Simulation summary

Formula & Symmetry & Case & Functional & Result & expt. \\
\hline
NbReO4Cl4 & Cm & - & r2SCAN+rVV10 & calculated band gap of the free-standing monolayer 2.20 eV & - \\
rhombohedral ordered Rb₀.₅K₀.₅Cl & R3̄m & - & r2SCAN+rVV10 & total magnetic moment per atom 0.00 μB per atom & - \\
triclinic Gd₅Rb₁₇O₁₆ & P1̄ & - & DFT (r2SCAN) & formation enthalpy -2.00 eV/atom & - \\
rhombohedral Ga₄Cu₂Nb₃ & R3̄m & NM calculation & DFT (r2SCAN) & volume per atom 14.7 Å3/atom & - \\
rhombohedral Be₁₁Fe₆Gd₂ & R3̄m & - & DFT (r2SCAN) & volume per atom 11.3 Å3/atom & - \\
tetragonal TcCrSr₂O₆ & P4/mmm & - & DFT (r2SCAN) & volume per atom 11.8 Å3/atom & - \\
orthorhombic Cu₂CsI₃ & Cmcm & - & r2SCAN+rVV10 & volume per atom 33.9 Å3/atom & volume 34.94 Å³/atom (diffraction) \\
tetragonal Nb₃SmLa₂O₁₂ & I4₁/amd & - & a learned potential, at 300 K with vibrations, on a structure that the potential relaxed and DFT didn't & vibrationally corrected equilibrium volume at 300 K (machine learning interatomic potential) 16.00 Å3/atom & - \\
PbCu2SiS4 & P3121 & - & r2SCAN+rVV10 & ρ_calc 5.17 g/cc; energy above the convex hull of competing phases 14 meV/atom; cohesive energy of the solid 4.14 eV/atom & PbCu2SiS4 (α, trigonal): density 5.0664 g/cm³ (calculated from X-ray cell) \\
triclinic NbLiI₂Br₄ & P1 & - & HSEsol & volume per atom 32.1 Å3/atom & - \\
tetragonal Fe₅Li₂S₈ & P4̄ & - & r2SCAN+rVV10 & total magnetic moment per atom 0.27 μB per atom & - \\
Li2C3Se & R32 & - & DFT (r2SCAN) & formation enthalpy -0.66 eV/atom & - \\
trigonal NbBS & P3̄m1 & - & r2SCAN+rVV10 & total magnetic moment per atom 0.00 μB per atom & - \\
ullmannite-type NiSbSe & - & - & DFT (r2SCAN) & ρ_calc 7.59 g/cc; energy above the convex hull of competing phases -15 meV/atom; cohesive energy of the solid 3.55 eV/atom; density of states at the Fermi level 0.46 per eV per atom & - \\
trigonal CuNBr & P3̄m1 & - & r2SCAN+D3 & formation enthalpy -0.22 eV/atom & - \\
cubic BiLa₂CsO₆ & F4̄3m & - & DFT (r2SCAN) & formation enthalpy -2.22 eV/atom & - \\